formula & symmetry & system & method & remark & result & measured \\
\hline
alpha-NaVO$_{3}$ & - & - & r²SCAN & - & ρ 2.93 g/cm³; E$_{compound}$ − E$_{competing}$ phases -63 meV/atom; cohesive energy of the solid 5.36 eV per atom & density = 2.91 g/cm³ (α, monoclinic, single crystal, directly measured) \\
BaPd4As4 & I422 & - & r²SCAN & - & atomic volume 21 Å^3/atom & - \\
RhPd8As & C2/m & - & GGA-PBE & - & atomic volume 15 Å^3/atom & - \\
FeRuP4 & P2/m & - & r²SCAN & - & atomic volume 14 Å^3/atom & - \\
Ti4MoAl3 & I4/mmm & - & r²SCAN & - & ρ 4.80 g/cm³; E$_{compound}$ − E$_{competing}$ phases 15 meV/atom; cohesive energy of the solid 4.78 eV per atom; DOS at the Fermi level 0.72 per eV per atom & - \\
TiFeH2 & Cmmm & - & GGA-PBE & - & largest local moment 1.05 μB; magnetisation μ$_{0M}$ 0.00 T; modulus of the electron spin polarization P(E$_{F}$) 0.0 %; energy of the lowest non-ferromagnetic order relative to the ferromagnetic state -40 meV per magnetic atom & - \\
RbHgF$_{3}$ & #194 & - & r²SCAN+rVV10 & - & magnetic moment 0.0 Bohr magnetons per atom & - \\
Ag2BeBr4 & I-42m & - & r²SCAN+rVV10 & - & ρ 4.60 g/cm³; E$_{compound}$ − E$_{competing}$ phases 42 meV/atom & - \\
RbNaPtAs2 & Pbcm & - & r²SCAN & - & ρ 4.61 g/cm³; E$_{compound}$ − E$_{competing}$ phases 61 meV/atom; cohesive energy of the solid 3.20 eV per atom & - \\
HfSn2O6 & P-31m & - & r²SCANh & - & ΔH$_{f}$ -2.4 eV per atom & - \\
SrMg$_{2}$Sb$_{2}$ & #164 & - & GGA-PBE & - & atomic volume 31 Å^3/atom & volume = 29.96 Å³/atom (diffraction) \\
Na2Pb3Se5 & C2/m & - & r²SCAN & - & magnetic moment 0.0 Bohr magnetons per atom & - \\
NaMg$_{2}$NiH$_{5}$ & #140 & - & r²SCAN & - & atomic volume 9 Å^3/atom & - \\
Pb$_{2}$CrVO$_{6}$ & #11 & - & r²SCAN+U & - & largest local moment 2.37 μB; magnetisation μ$_{0M}$ 0.25 T & - \\
BaPdIn2 & Cmcm & - & r²SCAN & - & atomic volume 27 Å^3/atom & - \\
Co$_{8}$Ni$_{3}$Cu$_{3}$ & #187 & - & r²SCAN & the magnetic order is undecided & magnetic moment 0.0 Bohr magnetons per atom & - \\
Fr$_{2}$KYCl$_{6}$ & #164 & - & r²SCAN0 & - & atomic volume 39 Å^3/atom & - \\
ThAu2Si2 & I4/mmm & - & r²SCAN & - & shear modulus 51 GPa; elastic modulus (E) 137 GPa & - \\
cubic CoZrF$_{6}$ & - & - & GGA-PBE & - & theoretical energy gap 0.7 eV & - \\
BiScO$_{3}$ & #161 & - & r²SCAN+rVV10 & - & ΔH$_{f}$ -2.6 eV per atom & - \\
Na$_{2}$BeSiO$_{4}$ & #82 & - & r²SCANh & - & ΔH$_{f}$ -2.7 eV per atom & - \\
herbertsmithite (Cu$_{3}$Zn(OH)$_{6}$Cl$_{2}$) & - & pair: Cu Zn & PET-OMATPES, in a cluster expansion on structures that the potential relaxed and DFT didn't & - & order–disorder T$_{c}$ (MLIP cluster expansion) 1054 K; anti-site defect concentration at T = 1000 K (MLIP-trained CE) 27.9 %; cluster-expansion ordering energy based on a machine-learned interatomic potential 12 meV/atom & - \\
OsTe2 & Pa-3 & no spin & r²SCAN & - & bulk modulus 140 GPa & - \\
GdMgAg & P-62m & - & r²SCAN & - & ρ 6.69 g/cm³; DOS at the Fermi level 0.76 per eV per atom & - \\
Tm3Pd4Ge4 & Immm & - & GGA-PBE & - & ΔH$_{f}$ -0.9 eV per atom & - \\
antifluorite Be$_{2}$C & - & - & r²SCAN & - & ΔH$_{f}$ -0.3 eV per atom & formation enthalpy = -117 kJ/mol (298 K, solution calorimetry in hydrochloric acid) \\
V$_{2}$CO & #166 & - & GGA-PBE & - & bulk modulus 251 GPa & - \\
RuP$_{2}$ & #36 & - & GGA-PBE & - & theoretical energy gap 0.0 eV & RuP2 (Pnnm): optical gap = 0.8 eV (single crystal, 298 K, contains 0.85 wt% Sn from flux, optical absorption edge) \\
La$_{2}$CrVO$_{6}$ & #14 & - & r²SCAN & - & ρ 6.65 g/cm³; E$_{compound}$ − E$_{competing}$ phases 2 meV/atom; cohesive energy of the solid 6.54 eV per atom & - \\
KPdRhF$_{6}$ & #99 & - & r²SCAN & - & largest local moment 1.05 μB; magnetisation μ$_{0M}$ 0.00 T; modulus of the electron spin polarization P(E$_{F}$) 0.0 %; energy of the lowest non-ferromagnetic order relative to the ferromagnetic state -112 meV per magnetic atom & - \\
NaLiGa2Te4 & Amm2 & - & HSEsol & - & atomic volume 30 Å^3/atom & - \\
TiCrGe & #189 & non-spin-polarized & r²SCAN & - & shear modulus 58.5 GPa; elastic modulus (E) 158 GPa & - \\